First-principles data

| compound | symmetry | system | theory | calculated E_g (direct) [eV] | experiment |
|---|---|---|---|---|---|
| cesium cadmium trichloride | Pm3̄m | at the lattice parameters of CsCdBr₃ | DFT-r2SCAN | 2.265 | unstrained CsCdCl3 (P63/mmc): optical gap = 4.75 eV (optical absorption) |
| MoSi2-type Al₂Os | - | (001) plane strained biaxially by -0.8% | HSE06+D3(BJ)+SOC | 2.006 | - |
| ordered Si₀.₅Ge₀.₅ | R3̄m | - | DFT-r2SCAN | 1.306 | - |
| anatase-type zirconium(IV) oxide | I4₁/amd | (001) plane strained biaxially by +3% | HSE06@PBE | 5.832 | unstrained ZrO2 (monoclinic, P21/c): smallest direct gap = 5.3 eV (electron energy loss spectroscopy) |